Simulation summary

## AlN (F-43m, cubic), -0.8% biaxial strain in the (001) plane
GGA-PBEsol results
remark: without LO-TO splitting
highest-frequency Γ mode without LO–TO splitting: 664 cm⁻¹
experimental value: AlN (F-43m): highest zone-centre phonon = 646 cm⁻¹ (film, infrared spectroscopic ellipsometry)

## RuCoAl2 (P4/mmm, tetragonal)
revPBE results
V/N: 12.8 Å3/atom

## ScSbSeTe2 (P21/m), -4.5% biaxial strain in the (001) plane
r²SCAN+D3(BJ) results
remark: doubtful
electron effective mass: 1.09 mₑ

## CoNiCu (P3m1, trigonal)
GGA-PBE results
electronic DOS in a window of about ±0.2 eV centered on the Fermi energy: 1.001 states/eV per atom
average Fermi velocity: 3.171 10⁵ m/s
DOS spin polarization near E_F: -65.30 %
maximum spin magnetic moment on a single atom: 1.589 μB

## Pb2SnTiO6 (Pmm2, orthorhombic), +6.75% shear strain between [100] and [010]
HSEsol results
calculated bandgap energy: 2.96 eV

## Mg3SbBi (P3m1), -1.6% biaxial strain in the (0001) plane
GGA-PBEsol results
lowest ω_opt(Γ) (< 0 if imaginary): 67.58 cm⁻¹

## NaLiS2 (P63/mmc, hexagonal), +0.8% uniaxial strain along [1-100]
GGA-PBEsol results
m_h* (harmonic average over directions): 0.691 mₑ
strain-induced change in total energy: 0.138 meV/atom
longitudinal stress in uniaxial tension (+) or compression (−): 0.339 GPa

## Ti2TaHfSi4 (Pmmm, orthorhombic)
GGA-PBEsol results
heat of formation: -0.51 eV atom⁻¹

## TiNb2MoN4 (P3m1, trigonal)
PET-MAD-S 1.6 (machine-learned potential) results
V/N: 10.4 Å3/atom

## InSbTe3, sheet, on the lattice of BiSbTe3
PBE+rVV10L results
work function Φ: 5.13 eV

## ScSnSe2I (I-4m2, tetragonal)
revPBE results
remark: doubtful
m_h* (harmonic average over directions): 0.473 mₑ

## LiHP2O6 (R32, rhombohedral)
PBE+D3(BJ) results
V/N: 6.8 Å3/atom

## zinc-blende InP
r²SCAN results
calculated bandgap energy: 1.02 eV
experimental value: band gap = 1.41 eV (direct)

## MnFePtAl (F-43m, cubic)
RPBE results
remark: doubtful: it includes the strain energy of another functional's geometry
heat of formation: -0.40 eV atom⁻¹

## In2GaAsSb2 (P3m1)
r²SCAN results
remark: doubtful
C13: 26.73 GPa
C33: 99.67 GPa
C44: 24.16 GPa

## MgCaO2 (R-3m, rhombohedral), +1% biaxial strain in the (11-20) plane
CHGNet 0.3.0 (machine-learned potential) results
V/N: 12.0 Å3/atom

## Mn6GaBi (P-6m2, hexagonal)
WC results
net magnetic moment μ: 1.31 μB per atom

## Y5Ni2Bi (I4/mcm, tetragonal), +1.2% biaxial strain in the (001) plane
PET-OMAD-S (machine-learned potential) results
V/N: 24.3 Å3/atom

## Ga4Te3Se (P3m1, trigonal), +3% uniaxial strain along [0001]
PBE+D3 results
V/N: 30.3 Å3/atom

## wurtzite ZnO
PET-OMAD-S (machine-learned potential) results
lowest ω_opt(Γ) (< 0 if imaginary): 85.81 cm⁻¹

## Hf4AlN3 (P63/mmc), on the lattice of Ti4AlN3
GGA-PBEsol results
electronic DOS in a window of about ±0.4 eV centered on the Fermi energy: 0.193 states/eV per atom

## nevskite (BiSe) (P-3m1, trigonal)
rVV10 results
remark: doubtful: it includes the strain energy of another functional's geometry
heat of formation: -0.30 eV atom⁻¹
experimental value: formation enthalpy = -46.1 kJ/mol (298.15 K)

## WMo3S6Se2 (Pm, monoclinic), +1% uniaxial strain along [010]
r²SCAN+D3(BJ) results
longest Se–X distance (X = first-shell neighbor): 2.531 Å
average transverse strain: -0.194 %

## Ga3PAs2 (I-4m2, tetragonal)
DFT-LDA results
incompressibility: 80 GPa